According to DFT (r2SCAN), the neutral Ga vacancy (V$_{\mathrm{Ga}}$) (site 5 of 6) in triclinic Ga$_{6}$N$_{2}$PAs$_{3}$ in P1 (24-atom cell) has a displacement d$_{max}$ of the most displaced host atom of 0.368 Å.

According to optB86b-vdW, a (110) film of MgSc2Ir (about 9 Å thick (on the ordered crystal's own axes), with Co for the outermost Ir) has a density of states within about 0.2 eV of the Fermi energy of 0.843 states/eV per atom.

According to hybrid DFT (HSE06), monoclinic Sc$_{2}$NO(001) surface in C2/c (8.9 Å film) (remark: doubtful: it includes the strain energy of another functional's geometry) has a specific surface energy of 1.3 J/m2.

According to SOGGA, the neutral K self-interstitial (K$_{\mathrm{i}}$) in orthorhombic ordered K$_{2}$CuAs$_{0.5}$Sb$_{0.5}$ in Amm2 (32-atom cell, from the pure elements) (remark: doubtful: it includes the strain energy of another functional's geometry) has an E$_{form}$ of 1.6 eV.

At the r²SCAN+SOC level, substitutional Hf on the Nb site (Hf$_{\mathrm{Nb}}$) (4-fold site) in orthorhombic Nb$_{5}$Si$_{3}$ in Fmmm (1 in 20) shows a density of states within about 0.4 eV of the Fermi energy of 0.357 states/eV per atom.

At the N12 level, substitutional Fe on the In site (Fe$_{\mathrm{In}}$) (site 4 of 4) in orthorhombic In$_{6}$NP$_{5}$ in Pmm2 (1 in 12) (remark: doubtful: the moment doesn't fit the electron count, so bands are partly filled on this k-mesh) shows a total spin magnetic moment of the cell of 4.181 μ_B and a max. atomic spin moment m$_{s}$ of 2.974 μ_B.

According to mBEEF, hexagonal YZr$_{3}$(0001) surface in P6$_{3}$/mmc (5.2 Å film) has a density of states within about 0.2 eV of the Fermi energy of 1.642 states/eV per atom.

According to DFT (r2SCAN), the neutral O vacancy (Vac$_{\mathrm{O}}$) in tetragonal VGeO$_{4}$ in I$\bar{4}$ (30-atom cell) has a total spin magnetic moment of the cell of 5 μ_B and a max. atomic spin moment m$_{s}$ of 1.237 μ_B.

According to SevenNet-l3i5 (machine-learned potential), the neutral O vacancy (V$_{\mathrm{O}}$) (site 3 of 3) in monoclinic MgY$_{2}$HfO$_{6}$ in P2$_{1}$/c (40-atom cell, from the pure elements) has an E$_{form}$ of 7.5 eV.

According to DFT (PBEsol), ScBN2 in P3m1 has a static k value of 36.

According to evGW0@PBEsol, the neutral S vacancy (V$_{\mathrm{S}}$) in orthorhombic Rb$_{2}$Ni$_{3}$S$_{4}$ in Fmmm (36-atom cell) has a calculated largest E$_{g}$ near the Fermi energy of 1.673 eV and a calculated E$_{gap}$ (HOMO-LUMO) of 1.673 eV.

Measurements on WAs2 (C2/m) find a = 9.079, b = 3.318, c = 7.692 Å (on the paper's own axes). According to DFT (r2SCAN), monoclinic WAs$_{2}$ in C2/m has a unit-cell edge length a of 9.076 Å, a b of 3.349 Å, a unit-cell parameter c of 7.711 Å, a ρ of 10.86 g/cm^3, a mean distance to the closest neighbouring atom of 2.543 Å and a conventional unit cell angle β of 119.4 degrees.

At the hybrid DFT (HSE06) level, tetragonal Ca$_{2}$Cu$_{3}$ZnGe$_{4}$ in P$\bar{4}$m2 shows a density of states within about 0.4 eV of the Fermi energy of 0.270 states/eV per atom.

At the HISS level, substitutional Cl on the O site (Cl$_{\mathrm{O}}$) (site 1 of 2) in rhombohedral Mg$_{2}$FeTaO$_{6}$ in R3 (4.17% Cl) (remark: not the ground state; doubtful) shows a calculated largest E$_{g}$ near the Fermi energy of 1.955 eV.

According to TASK, substitutional Rh on the Nb site (Rh$_{\mathrm{Nb}}$) in ilmenite LiNbO$_{3}$ (1 in 8) has a total spin magnetic moment of the cell of 2 μ_B and a max. atomic spin moment m$_{s}$ of 1.117 μ_B.

According to DFT (PBEsol), cubic TaFe(110) surface in Pm$\bar{3}$m (6.4 Å film) has a net magnetization of 0.1 μ_B/atom.